DFT results

At the LDA level, KCsTe (F-43m, cubic) shows an effective mass of electrons of 0.30 m₀. At the r2SCAN level, TiPtSi (Pnma) shows a mean atomic volume of 15 Å^3/atom. According to PBE+rVV10L, Ni4GeSi3 (Pm) (+2% uniaxial strain along [010]) has a density of electronic states g(E) within roughly 0.2 eV on either side of the Fermi level of 0.260 states/eV per atom. At the PBE+D3 level, Au3KS2 (C2/m, monoclinic) (remark: doubtful: it includes the strain energy of another functional's geometry) shows a heat of formation of -0.3 eV atom⁻¹. According to Vashishta (force field), InP (biaxially strained by +3% in the (001) plane) (remark: without LO-TO splitting) has a top zone-centre optical mode of 299 cm⁻¹. Experiment gives unstrained InP (zinc blende (B3), F-43m) a highest zone-centre phonon of 306.9 cm⁻¹ (confocal micro-Raman). According to PET-OMAD-S (machine-learned potential), AlYN2 (Ima2, orthorhombic) has a mean atomic volume of 14 Å^3/atom. According to LDA, Li2MgSn (Fm-3m) has a density of electronic states g(E) within roughly 0.2 eV on either side of the Fermi level of 0.210 states/eV per atom and an average Fermi velocity of 8.234 10⁵ m/s. At the PBE level, Zn2HgSeTe2 (I-4m2, tetragonal) shows a heat of formation of -0.4 eV atom⁻¹. At the PBE level, TaVNb2O10 (P1) (-1.5% biaxial strain in the (010) plane) shows a mean atomic volume of 14 Å^3/atom. At the PBEsol+D3(BJ) level, Ga3InP3Sb (Pmm2, orthorhombic) (uniaxial strain ε = +1.2% along [100]) shows a density of electronic states g(E) within roughly 0.2 eV on either side of the Fermi level of 0.016 states/eV per atom. At the PBEsol level, a sheet of ZrPtS4 (+2% uniaxial strain in its plane, at right angles to a shortest lattice vector) shows an IP of 6.0 eV. At the rSCAN level, ordered CuS0.5Se0.5 (P3m1, trigonal) (biaxially strained by -3% in the (100) plane) shows a density of electronic states g(E) within roughly 0.4 eV on either side of the Fermi level of 0.329 states/eV per atom. According to PBE, NbTaLi2O6 (P4/m, tetragonal) (remark: doubtful) has a direction-averaged hole mass m_h (harmonic mean) of 1.793 m₀. According to PBE, orthorhombic tridymite (SiO2) (C2221, orthorhombic) (uniaxial strain ε = -1% along [010]) (remark: doubtful) has a direction-averaged hole mass m_h (harmonic mean) of 2.304 m₀. According to r2SCAN, bct Sn (I4/mmm, tetragonal) (biaxially strained by +1.2% in the (110) plane) has a calculated E_g of 0.0 eV. Experiment gives unstrained Sn (Fd-3m) a band gap of 0 eV (at an unstated temperature). At the revPBE level, CsCl-type FeV shows a net magnetic moment μ of 0.4 Bohr magnetons per atom. Experimentally, it has a net moment of 0.41 μB/atom (roughly). At the PBEsol+D3 level, a two-dimensional structure of BiSbTe3 (+1.5% in-plane biaxial strain) shows a calculated E_g of 0.6 eV. At the PET-OMat-S (machine-learned potential) level, CrCdTe2 (Cm, monoclinic) (remark: not the ground state; doubtful) shows a mean atomic volume of 33 Å^3/atom. At the r2SCAN level, rock-salt PbSe (Fm-3m) shows a ρ of 8.061 g/cm³, an average distance from each atom to its closest neighbor of 3.089 Å, a length of lattice vector a of 6.178 Å and an average of the 6 shortest interatomic distances from the Pb site of 3.089 Å. Experiment gives PbSe (Fm-3m) a density of 8.28 g/cm³ (clausthalite, calculated from X-ray cell) and a = 6.124 Å (298 K). At the MACE-MPA-0 (machine-learned potential) level, Li7Mn4IrO12 (C2) shows a mean atomic volume of 9 Å^3/atom. According to PBE, a sheet of ZrTiTe4 has a density of electronic states g(E) within roughly 0.2 eV on either side of the Fermi level of 0.416 states/eV per atom. According to Stillinger-Weber (force field), Cd2SeTe (R3m) (remark: without LO-TO splitting) has a top zone-centre optical mode of 242 cm⁻¹. According to HSE06@PBE, a sheet of InS (+3% uniaxial strain along a shortest lattice vector) has a calculated smallest direct gap of 2.637 eV. According to MACE-MPA-0 (machine-learned potential), AlGaO3 (R-3, rhombohedral) has a mean atomic volume of 9 Å^3/atom. At the PBEsol level, MoZrC2 (P4/mmm, tetragonal) shows a length of lattice vector a of 3.183 Å, a lattice constant c of 4.460 Å, a ρ of 7.761 g/cm³, an average distance from each atom to its closest neighbor of 2.230 Å, a minimum first-shell distance around C of 2.230 Å and a first-shell C bond distance (max.) of 2.251 Å. According to r2SCAN, C15 V2Ta (lattice fixed to that of HfV2) has an average distance from each atom to its closest neighbor of 2.726 Å and an average of the 16 shortest interatomic distances from the Ta site of 3.056 Å. According to PBEsol, AlGaIn2O6 (R3, rhombohedral) (remark: without LO-TO splitting) has a top zone-centre optical mode of 645 cm⁻¹. At the rev-vdW-DF2 level, InGa2B3P6 (P3m1, trigonal) shows a heat of formation of 0.2 eV atom⁻¹. At the revPBE level, CrTiC2 (R-3m, rhombohedral) (remark: doubtful) shows a density of electronic states g(E) within roughly 0.4 eV on either side of the Fermi level of 0.580 states/eV per atom. At the PET-MAD-S 1.6 (machine-learned potential) level, Mo2NbZr (P2/m, monoclinic) (remark: without LO-TO splitting) shows a top zone-centre optical mode of 235 cm⁻¹. At the PBE+D3(BJ) level, InGaBAs3 (P63mc, hexagonal) shows a heat of formation of 0.2 eV atom⁻¹. According to r2SCAN, ordered AlP0.5Sb0.5 (R3m, rhombohedral) (biaxially strained by +1.6% in the (0001) plane) has a calculated smallest direct gap of 0.759 eV.